Computed values

- tetragonal CuPS3 [No. 136]: r²SCAN lattice constant a 5.318 Å, lattice constant c 14.90 Å, density 3.005 g/cm³, mean distance to the nearest neighbour 2.094 Å, shortest distance from S to its first shell of neighbours 2.022 Å, longest distance from S to its first shell of neighbours 2.284 Å; vs measured: a = 5.256, c = 15.066 Å (X-ray diffraction)
- ScTi2PtN [I4/mcm]: r²SCAN lattice constant a 5.728 Å, lattice constant c 8.800 Å, density 8.046 g/cm³, mean distance to the nearest neighbour 2.227 Å